Computed values

Crystal & Symmetry & Case & Functional & Remark & Result & expt. \\
\hline
Mo2Nb3TiC3 & P3m1 & - & MACE-MPA-0 (machine-learned potential) & - & c44 48.51 GPa; Poisson's ratio (Voigt–Reuss–Hill average) 0.354; polycrystalline longitudinal elastic wave velocity vl 6.573 km/s; isotropic aggregate VS 3.126 km/s; θD from elastic constants 443.4 K & - \\
ZnAg5 & Pmmm & - & LDA & - & average DOS within approximately ±0.2 eV of the Fermi level 0.229 states/eV per atom & - \\
CdAlAsSe & R3m & -3% biaxial strain in the (0001) plane, other dimensions held & PET-OMat-S (machine-learned potential) & - & energy difference ΔE with respect to the unstrained lattice 19.84 meV per atom; avg. in-plane stress (+ = tension) -4.292 GPa & - \\
CuNbO3 & C2/m & - & RS-DDH & - & calculated band-gap energy 2.62 eV & optical gap = 2.0 eV (at an unstated temperature) \\
Al6RhNi3Nb2 & I4mm & - & optB86b-vdW & - & average DOS within approximately ±0.4 eV of the Fermi level 0.478 states/eV per atom & - \\
NiRh5 & P4/mmm & under an applied pressure of 4 GPa & r2SCAN & without LO-TO splitting & maximum zone-center phonon frequency (no LO-TO splitting) 264 cm-1 & - \\
Pt3Pd3Co2 & Fmmm & - & EAM (force field) & - & arithmetic mean of the Voigt and Reuss shear moduli 74.15 GPa; polycrystalline Young's modulus (Hill) 203.1 GPa; maximum phonon frequency at Γ (simulation cell) 244.0 cm-1; Poisson's ratio (Voigt–Reuss–Hill average) 0.369; polycrystalline longitudinal elastic wave velocity vl 4.834 km/s; isotropic aggregate VS 2.200 km/s & - \\
CuMgP & P4/nmm & - & LDA & without LO-TO splitting & maximum zone-center phonon frequency (no LO-TO splitting) 354 cm-1 & - \\